DFT results

| compound | symmetry | system | experimental value | method | result |
|---|---|---|---|---|---|
| C2H9N4O4P | Cc | at 1 GPa | - | revPBE0 | calculated bandgap 7.35 eV |
| Pb3STe2 | Immm | - | - | LDA | calculated smallest direct gap 0.408 eV |
| ScNbO4 (scandium niobate) | Cmmm | - | ScNbO4 (monoclinic wolframite-type, P2/c): band gap = 4.8 eV (powder, UV-vis diffuse reflectance) | HLE16 | calculated bandgap 2.12 eV |
| TaAlRu | Pmma | - | - | PET-OMAD-S (machine-learned potential) | bulk modulus B_0 191 GPa |